First-principles data

When a Bi_{Te} center (site 2 of 4) in a sheet of MoTaTe4 (1/24 substitution) is calculated with r2SCAN (remark: doubtful), the electron work function is 4.9 eV.

When NbO10VW2 [P4mm, no. 99] is calculated with HSE06, the calculated E_gap (HOMO-LUMO) is 0.825 eV and the largest atomic spin magnetic moment is 0.750 Bohr magnetons.

When a Vac_{Si}× center (site 1 of 3) in Ca2Cu4PSi3 [P4mm, no. 99] (relative to the pure elements, supercell of 30 atoms) is calculated with HSE06 (remark: doubtful: it includes the strain energy of another functional's geometry), the ΔEf is 1.7 eV.

Experiment gives CuO2Sm (R-3m) a volume of 16.51 Å³/atom (diffraction). We ran N12 on delafossite CuO2Sm and found that its volume is 16 Å3/atom.

We ran PBEsol on a (100)-oriented surface of BaCu2P2 [P4/nmm, no. 129] (6.3 Å slab) and found that its DOS near EF (about ±0.2 eV) is 0.509 states/eV per atom.

We ran vdW-DF-C09 on an ultrathin sheet of AgCNO [P2_1/m, no. 11] (thickness of 2 layers) and found that its calculated min. direct gap is 3.450 eV.

We ran TASK on RbNa2AuO2 [Pnnm] and found that its calculated min. direct gap is 3.391 eV.

In the lab, undoped Ta2O5 (phase not stated) shows a band gap of 4.0 eV (approximate). We ran r2SCAN on As substituting for Ta in Ta2O5 [Cmmm] (1 in 12) and found that its calculated largest eigenvalue gap in the neighborhood of the Fermi level is 2.710 eV and its calculated E_gap (HOMO-LUMO) is 2.710 eV.